MgZn2O3 (Cmc21), Cmc21 order with 33% unlike pairs; MACE-MPA-0 (machine-learned potential); average volume per atom: 12 Å^3/atom
Zn<sub>4</sub>HfSnO<sub>8</sub> (P2/m, monoclinic); MACE-MPA-0 (machine-learned potential); VRH shear modulus G: 57.21 GPa; VRH Young's modulus: 152.6 GPa; Poisson's ratio ν<sub>H</sub> in the Hill approximation: 0.333; longitudinal wave speed c<sub>L</sub> in a polycrystal: 5.831 km/s; v<sub>t</sub> (polycrystal): 2.916 km/s; Debye characteristic temperature from elastic data: 424.1 K
HfSnO<sub>4</sub> (Cmmm, orthorhombic); AM05 (remark: doubtful: it includes the strain energy of another functional's geometry); total energy with respect to the P-4m2 structure: -75.14 meV/atom
BaMn<sub>5</sub>O<sub>7</sub> (P6<sub>3</sub>mc, hexagonal); PBE+U; formation energy per atom: -2.1 eV atom⁻¹
Sn2Ge5Si (P3m1), +2.4% shear strain between [0001] and [11-20]; DFT (PBEsol); DOS within ~0.2 eV of E<sub>F</sub>: 0.121 states/eV per atom; strain energy per atom: 1.361 meV/atom; shear stress component: 0.727 GPa
molybdenum phosphide (P6<sub>3</sub>/mmc, hexagonal); DFT (PBEsol); average volume per atom: 17 Å^3/atom [observed: MoP (P-6m2): volume 14.35 Å³/atom (diffraction)]
WVSe<sub>4</sub> (P-6m2, hexagonal), under uniaxial strain of -2.25% in the [1-100] direction, other dimensions fixed; vdW-DF-cx; DOS within ~0.2 eV of E<sub>F</sub>: 0.266 states/eV per atom; spin polarization ratio near the Fermi energy: -25.21 %; largest local magnetic moment (spin contribution): 0.917 μ_B
Sr<sub>2</sub>GaNbO<sub>6</sub> (P4/mmm, tetragonal); HSE06@PBE; calculated lowest direct bandgap: 3.456 eV [observed: Sr2GaNbO6 (I4/m): band gap 3.8 eV (powder, diffuse reflectance)]
ZnCdSb<sub>2</sub>O<sub>7</sub> (Imma, orthorhombic); DFT (PBEsol); formation energy per atom: -1.4 eV atom⁻¹
Ba3ZrHf2O9 (Cmmm); MACE-MPA-0 (machine-learned potential); lowest optical-branch frequency at the BZ center (negative for an imaginary mode): 76.60 1/cm
Pb2SnTiO6 (P4mm); MACE-MPA-0 (machine-learned potential); K<sub>0</sub>: 76 GPa
HfZrNbN3 (Imm2), -2% uniaxial strain along [100]; DFT (PBEsol); average volume per atom: 11 Å^3/atom